When rhombohedral Y₃Sc₂In₂N₇ [R3̄m] is calculated with r²SCAN+D3(BJ)-ATM, the enthalpy of formation is -1.47 eV per atom.
We ran DFT-PBEsol on orthorhombic GaB₄N₃P₂ [Imm2] and found that its enthalpy of formation is -0.25 eV per atom.
When ScHf2Zr2 [C2/m] is calculated with rev-vdW-DF2, the enthalpy of formation is 0.05 eV per atom.
When Rh2CdMg3 [Cmmm] is calculated with DFT-PBEsol, the enthalpy of formation is -0.33 eV per atom.
We ran DFT-HSE06 on triclinic Au₂In₇Sn [P1] and found that its enthalpy of formation is -0.12 eV per atom.
When monoclinic LiHgCl₃ [C2/m] is calculated with HSE06+D3(BJ), the enthalpy of formation is -1.24 eV per atom.
When Na2S [Pnma] is calculated with DFT-HSE06, the enthalpy of formation is -1.13 eV per atom. Experiment gives Na2S (Fm-3m) a formation enthalpy of -365 kJ/mol (298 K, thermochemical tables).
We ran PET-OMat-S (machine-learned potential) on tetragonal Zr₂FeHg [P4/mmm] and found that its enthalpy of formation is -0.17 eV per atom.
We ran DFT (LDA) on ScNi2P2 [P-3m1] and found that its enthalpy of formation is -1.00 eV per atom.
When tetragonal KRbRuS₂Cl₄ [I4̄m2] is calculated with r²SCAN+D3(BJ), the enthalpy of formation is -1.13 eV per atom.
When trigonal Sc₃AlO₆ [P3̄m1] is calculated with DFT-r2SCAN, the enthalpy of formation is -3.42 eV per atom.
We ran PET-OMat-S (machine-learned potential) on rhombohedral ordered Cd₀.₂Hg₀.₆Zn₀.₂S [R3m] and found that its enthalpy of formation is -0.34 eV per atom.